PBEsol run on Ti3Al (P63/mmc), at 1.5 GPa finished: volume = 15.9 Å³ per atom [expt.: Ti3Al (P63/mmc) at ambient pressure: volume = 16.72 Å³/atom (300 K, diffraction)]
PBEsol run on rock-salt NaCl finished: bulk modulus = 27 GPa [expt.: bulk modulus = 25.2 GPa (halite)]
PBEsol run on trigonal Al3AsSb2 (No. 156) finished: lowest optical phonon at the zone centre (negative if imaginary) = 44.47 cm⁻¹, mean lattice thermal conductivity at 300 K = 27.06 W/(m K), lattice thermal conductivity across the c axis at 300 K = 29.52 W/(m K), lattice thermal conductivity along the c axis at 300 K = 22.15 W/(m K), mean lattice thermal conductivity at 300 K with a single isotope of each element = 27.46 W/(m K)
PET-OMAD-S (machine-learned potential) run on bcc Mo finished: bulk modulus = 259 GPa [expt.: bulk modulus = 272 GPa]
PBEsol run on hexagonal Ti (No. 191) finished: resistivity times mean free path, ρλ (mean over directions) = 13.52 10⁻¹⁶ Ω m², resistivity times mean free path, ρλ (in the basal plane) = 13.12 10⁻¹⁶ Ω m², resistivity times mean free path, ρλ (along c) = 14.39 10⁻¹⁶ Ω m², Poisson's ratio (Hill average) = 0.273, longitudinal speed of sound in a polycrystal = 6.529 km/s, transverse speed of sound in a polycrystal = 3.650 km/s [expt.: Ti (P63/mmc): longitudinal speed of sound = 6.07 km/s (polycrystal, 295 K); Ti (hcp, P63/mmc): Poisson's ratio = 0.321; Ti (phase not stated): transverse speed of sound = 3125 m/s (polycrystal, 293 K, isotropic, unbounded solid)]
AM05 run on WC-type NbN (P-6m2), at 1.5 GPa finished: volume = 10.5 Å³ per atom [expt.: NbN (P-6m2) at ambient pressure: volume = 10.44 Å³/atom (diffraction)]
PET-OMAD-S (machine-learned potential) run on LiIrGa2 (Fm-3m) finished: bulk modulus = 128 GPa
r2SCAN run on CaLi (Pm-3m) finished: bulk modulus = 17 GPa
LDA run on ZrNbN2 (P-6m2) finished: energy of formation = -1.84 eV per atom
PBEsol run on trigonal TiWC (No. 156) finished: energy of formation = -0.52 eV per atom
r2SCAN run on cubic Hg2S (No. 224) finished: density = 6.457 g/cm³, mean distance to the nearest neighbour = 2.625 Å, lattice constant a = 6.062 Å, mean distance from the Hg site to its 2 nearest neighbours = 2.625 Å
PBEsol run on D03 LaMg3 finished: density of states within about 0.2 eV of the Fermi level = 0.521 states/eV per atom, mean Fermi velocity = 5.389 10⁵ m/s, shear modulus (Hill average) = 27.64 GPa, Young's modulus (Hill average) = 67.32 GPa, elastic constant C11 = 62.48 GPa, elastic constant C12 = 28.38 GPa
PBEsol+D3 run on tetragonal ordered In0.25Al0.75P (No. 115), same cell size and shape as InGa3P4 finished: hole mass (harmonic mean over directions) = 0.308 m_e
r2SCAN run on hexagonal W2CSi (No. 187) finished: resistivity at 300 K = 19.9 μΩ cm
PET-OMAD-S (machine-learned potential) run on tetragonal LiBSiO4 (No. 82), (001) in-plane biaxial strain of +0.8% finished: mean lattice thermal conductivity at 300 K = 18.71 W/(m K), lattice thermal conductivity across the c axis at 300 K = 19.79 W/(m K), lattice thermal conductivity along the c axis at 300 K = 16.56 W/(m K), mean lattice thermal conductivity at 300 K with a single isotope of each element = 19.05 W/(m K)
PBEsol run on cubic KI (No. 225) finished: bulk modulus = 12 GPa [expt.: bulk modulus = 11.7 GPa]